DFT results

At the DFT (r2SCAN) level, SrLuCuS3 (Cmcm) shows a volume of 21 Å³/atom. Experiment gives it a volume of 21.15 Å³/atom (298 K, diffraction).
According to DFT (r2SCAN), Ga3 Sc10 Te3 (#189) has a volume of 22 Å³/atom.
At the hybrid DFT (HSE06) level, K2 O18 Te4 U3 (#2) shows a volume of 16 Å³/atom.
At the r²SCAN+rVV10 level, Cs1 S4 Y1 (#125) shows a volume of 25 Å³/atom.
At the DFT (r2SCAN) level, Nb3 S4 (#176) shows a volume of 19 Å³/atom.
At the DFT (r2SCAN) level, Al1 Se2 Y4 (#139) shows a volume of 26 Å³/atom.
At the DFT (r2SCAN) level, Cu2 Gd1 Li1 P2 (#164) shows a volume of 15 Å³/atom.
At the DFT (r2SCAN) level, Cd1 La2 Pd3 (#62) shows a volume of 23 Å³/atom.
According to r²SCAN+rVV10, C2 Ca1 N2 O2 (#161) has a volume of 11 Å³/atom.
At the r²SCAN+rVV10 level, Bi2 Sc5 Sn2 (#64) shows a volume of 24 Å³/atom.
At the DFT (r2SCAN) level, Ba1 P1 Ru1 (#129) shows a volume of 27 Å³/atom.
According to DFT (r2SCAN), Nb4 Si1 Zn1 (#124) has a volume of 16 Å³/atom.